{"compound": "Zr₃Si₅C₈", "space_group": "P-4", "system": "+1.5% biaxial strain in the (100) plane", "method": "LDA", "remark": "doubtful: the gap is so narrow that the bands may be inverted", "effective mass of electrons [m₀]": 0.45}
{"compound": "NaIn₃", "space_group": "Pm-3m", "system": "on the lattice of NaPb3", "method": "PBEsol", "direction-averaged ωp [eV]": 7.906, "ρ0λ averaged over transport directions [10⁻¹⁶ Ω m²]": 9.069}
{"compound": "SrLaGaO₄", "space_group": "I4mm", "method": "PET-OMat-S (machine-learned potential)", "volume [Å3/atom]": 14}
{"compound": "PbHfO₃", "space_group": "I4/m", "expt.": "PbHfO3 (Pbam): volume = 13.97 Å³/atom (diffraction)", "method": "SevenNet-l3i5 (machine-learned potential)", "volume [Å3/atom]": 18}